First-principles data

CaZn2F6 (P6_3/mcm) was studied in DFT (r2SCAN), where its total magnetic moment per atom equals 0.00 Bohr magnetons per atom.
Within r2SCAN+rVV10, Cs3NiO4 (Imm2) is found to have a mass density of 4.75 g cm⁻³, a decomposition energy ΔEd (compound minus competing phases) of 91 meV per atom and an E_coh per atom of 3.53 eV per atom.
SrCoSi (P4/nmm) was studied in DFT (r2SCAN), where its mass density equals 4.23 g cm⁻³, its E_coh per atom equals 4.15 eV per atom and its DOS at EF equals 0.48 per eV per atom.
Within hybrid DFT (HSE06), NaLaS4 (I422) is found to have a theoretical Eg^dir of 2.81 eV.
Within DFT (r2SCAN), LiMgAgC4 (Cm) is found to have an enthalpy of formation of 0.36 eV per atom.
Within r2SCAN+rVV10, KCdP (P4/nmm) is found to have a total magnetic moment per atom of 0.00 Bohr magnetons per atom.
Within r2SCAN+U, MoOF (Pmn2_1) is found to have a mass density of 5.58 g cm⁻³ and a decomposition energy ΔEd (compound minus competing phases) of 46 meV per atom.
Within DFT (r2SCAN), Rb2NbBr6Cl (Fd-3m) (no spin) is found to have a bulk modulus B of 10 GPa.
Within r2SCAN+U, CsLi2MnO4 (R3m) is found to have a mass density of 3.45 g cm⁻³ and a decomposition energy ΔEd (compound minus competing phases) of 97 meV per atom.
Within DFT (r2SCAN), PtBi2 (Pnnm) is found to have a mass density of 12.63 g cm⁻³, an E_coh per atom of 3.69 eV per atom and a DOS at EF of 0.43 per eV per atom. Experiment gives PtBi2 (pyrite, Pa-3) a density of 13.526 g/cm³ (298 K).
Within DFT (r2SCAN), TiMnFe (Cmcm) is found to have a bulk modulus B of 119 GPa.
PbHgO2 (R-3m) was studied in DFT (r2SCAN), where its V/N equals 20.7 Å^3/atom.
VMn2Si6 (C222) was studied in DFT (r2SCAN), where its enthalpy of formation equals -0.26 eV per atom.
CaMn4Au3O12 (Im-3) (double counting: following, kelvin: 600) was studied in PBEsol+DMFT at 600 K, paramagnetic, where its theoretical paramagnetic-phase band gap from dynamical mean-field theory equals 0.0 eV, its largest long-lived local moment along one axis in paramagnetic DMFT equals 3.7 μB and its highest DMFT-calculated instantaneous local moment along the quantization axis equals 3.82 μB.
Within hybrid DFT (HSE06), Sr2PtGeO6 (I4/m) is found to have a theoretical Eg^dir of 1.71 eV.
Within DFT-PBE, Li7BiS2 (I4_1md) is found to have a total magnetic moment per atom of 0.00 Bohr magnetons per atom.
Ba2Cu6S5 (P-4m2) was studied in DFT (r2SCAN), where its total magnetic moment per atom equals 0.00 Bohr magnetons per atom.
Within r2SCAN+rVV10, CrTiF5 (C2/c) is found to have an enthalpy of formation of -3.25 eV per atom.
Within DFT (r2SCAN), K2(AsF6)F (Cmcm) is found to have a V/N of 17.3 Å^3/atom.
MnNi2Be (P4/mmm) was studied in r2SCAN+rVV10, where its V/N equals 10.1 Å^3/atom.
SrRh3Sn2 (P6/mmm) was studied in DFT (r2SCAN), where its mass density equals 8.62 g cm⁻³, its decomposition energy ΔEd (compound minus competing phases) equals -38 meV per atom and its DOS at EF equals 0.34 per eV per atom.
half-Heusler LiMgP was studied in DFT (r2SCAN), where its mass density equals 1.92 g cm⁻³.
Within DFT (r2SCAN), ScW2Re3B4 (Pmmm) is found to have a modulus of elasticity in shear of 160 GPa and a Young's modulus of 412 GPa.
Within hybrid DFT (HSE06), post-perovskite CaPtO3 is found to have a theoretical Eg^dir of 3.21 eV.
Cs3AlF6 (caesium hexafluoroaluminate) (R-3c) was studied in DFT (r2SCAN), where its enthalpy of formation equals -3.39 eV per atom.
Within r2SCANh, AgBi2O2Br3 (I4/mmm) is found to have a V/N of 22.8 Å^3/atom.
Na3AlP2 (Ibam) was studied in hybrid DFT (HSE06), where its V/N equals 22.4 Å^3/atom. In the lab, it shows a volume of 22.63 Å³/atom (diffraction).
LiBF4 (lithium borofluoride) (R-3) was studied in hybrid DFT (HSE06), where its theoretical band gap equals 11.13 eV.
Within PBE+D3, Cl2·H2O (P2_1) is found to have a mass density of 1.66 g cm⁻³.
VNiB (Pnma) was studied in DFT-PBE, where its total magnetic moment per atom equals 0.00 Bohr magnetons per atom.
CeTa3O9 (Ima2) was studied in DFT (r2SCAN), where its site magnetic moment (max.) equals 0.91 μB, its Js equals 0.00 T and its FM stabilisation energy against the most favourable competing order equals -3.6 meV per magnetic atom.
Within DFT (r2SCAN), CaLaNi2C4 (Amm2) is found to have a modulus of elasticity in shear of 82 GPa and a Young's modulus of 203 GPa.